DFT results

GGA-PBEsol run on Na₃AlCSe (Ima2), +1% (001) biaxial strain finished: CBM effective mass = 0.17 m0
SevenNet-0 (machine-learned potential) run on FePtNi₂ (R-3m) finished: atomic volume = 12 A^3/atom
r2SCAN+D3(BJ) run on Sn2GeSe6, sheet finished: theoretical bandgap = 0.8 eV
SevenNet-l3i5 (machine-learned potential) run on CdSb₂TiS₆ (R3) finished: formation energy = -0.6 eV/atom
GGA-PBE run on La₂ScLuO₆ (Pm) finished: formation energy = -3.4 eV/atom
r2SCAN+D3(BJ) run on TiZrS₄ (P-3m1), -2.4% (0001) biaxial strain finished: out-of-plane strain ε⊥ for the (0001) orientation = 0.998 %
GGA-PBEsol run on Ta2O5 (Pmmn) finished: energy difference ΔE with respect to the Pmm2 phase = -29.71 meV/atom
PET-OMAD-S (machine-learned potential) run on ZrNb₂TiSi₄ (Pmm2) (remark: without LO-TO splitting) finished: highest-frequency Γ mode without LO–TO splitting = 394 1/cm
r²SCAN run on MgZn₃O₄ (P3m1), +0.5% (0001) biaxial strain finished: out-of-plane strain ε⊥ for the (0001) orientation = -0.509 %
WC run on MnP-type NiSi, +3% (001) biaxial strain finished: D(E) averaged from about 0.2 eV below to about 0.2 eV above EF = 0.269 states/eV per atom
GGA-PBE run on Cs₂CuAlI₆ (Fm-3m) finished: formation energy = -0.9 eV/atom
revTPSS run on RuNiGeSi (P4mm) (remark: doubtful: it includes the strain energy of another functional's geometry) finished: formation energy = -0.4 eV/atom
PBEsol+U run on SrLaZnSbO6 (F-43m) finished: atomic volume = 13 A^3/atom
HSEsol run on W₂S₃Se, two-dimensional (2D) nanosheet finished: theoretical smallest direct gap = 2.381 eV
MACE-MPA-0 (machine-learned potential) run on PdSi (Pm-3m), 1.5 GPa finished: atomic volume = 14 A^3/atom [experimental value: PdSi (Pnma) at ambient pressure: volume 14.51 Å³/atom (diffraction)]
PET-OMat-S (machine-learned potential) run on TaNbC (P-3m1), -1.5% (11-20) biaxial strain finished: atomic volume = 14 A^3/atom